DFT results

With r2SCAN, we obtain for CsNa2SbO4 [I-42m, No. 121] an atomic volume of 18 Å^3/atom.

Calculations on Y2ZnSi [P2_1/m, No. 11] with r2SCAN yield an atomic volume of 23 Å^3/atom.

Calculations on Ag2IrCl8 [C2/m] with r²SCAN+rVV10 yield an atomic volume of 26 Å^3/atom.

Calculations on BaNiSe2 [P4/nmm] with r2SCAN yield an atomic volume of 25 Å^3/atom.

Calculations on Sc2HfRu3 [P4/mmm] with r2SCAN yield an atomic volume of 16 Å^3/atom.

Calculations on Ba4Y2Cu6O13 [Fmmm, No. 69] with r2SCAN yield an atomic volume of 14 Å^3/atom. When Ba4Y2Cu6O13 (Pmmm) is measured, the volume is 13.92 Å³/atom (diffraction).

Calculations on CaAuInAl [C2/m, No. 12] with r2SCAN yield an atomic volume of 22 Å^3/atom.

With r2SCAN, we obtain for Tl2HgSiF6 [C2/m, No. 12] an atomic volume of 18 Å^3/atom.

With r2SCAN, we obtain for MgZr2TiN [P4/mmm, No. 123] an atomic volume of 17 Å^3/atom.

With r2SCAN, we obtain for AgPbCuO4 [Imma, No. 74] an atomic volume of 13 Å^3/atom.

Calculations on MgInGe [P-62m, No. 189] with r2SCAN yield an atomic volume of 22 Å^3/atom.

With r2SCAN, we obtain for LaAm5N6 [C2/m, No. 12] an atomic volume of 16 Å^3/atom.

With r2SCAN, we obtain for CuWO4 [P2_1/c, No. 14] an atomic volume of 11 Å^3/atom. As measured, CuWO4 (P-1) has a volume of 11.02 Å³/atom (diffraction).

With r2SCAN, we obtain for Ca2Ag3Zn4Al [P-4m2] an atomic volume of 20 Å^3/atom.

Calculations on LaGa6Al [P4/mmm, No. 123] with r2SCAN yield an atomic volume of 20 Å^3/atom.

Calculations on Tl2CrUCl8 [P-1] with r²SCAN+U+rVV10 yield an atomic volume of 29 Å^3/atom.